First-principles data

orthorhombic Sb2GaP3 in Imm2 | DFT-PBEsol | density: 5.295 g/cm³ | mean distance to the nearest neighbour: 2.498 Å | lattice constant a: 3.881 Å | lattice constant b: 15.84 Å | mean distance from the Sb site to its 4 nearest neighbours: 2.690 Å
α-quartz SiO2 in P3121 | SevenNet-0 (machine-learned potential) | volume: 13.4 Å³ per atom; vs experiment: volume 12.58 Å³/atom (diffraction)
orthorhombic Hf2ZrNbO8 in Pmm2, under biaxial strain of -0.75% in the (001) plane | DFT-PBE | energy relative to the unstrained cell: 2.381 meV/atom | mean in-plane stress, positive in tension: -4.296 GPa
Rb2AgInCl6 double perovskite, under biaxial strain of -1% in the (001) plane | PET-OMat-S+D3(BJ) (machine-learned potential) | energy relative to the unstrained cell: 1.000 meV/atom | mean in-plane stress, positive in tension: -0.593 GPa
orthorhombic Mg6SeSTe4 in C222 | PBE+D3(BJ) | formation energy: -0.96 eV per atom
HfVO4 in Pmn21 | revTPSS | magnetic moment: 0.17 μB per atom
trigonal platinum disulfide in P-3m1, under biaxial strain of +1% in the (0001) plane | rVV10 | lowest optical phonon at the zone centre (negative if imaginary): 270.0 cm⁻¹
monoclinic Ti3GeO8 in Cm, under biaxial strain of +1.5% in the (100) plane | rigid-ion Morse (force field) | volume: 11.2 Å³ per atom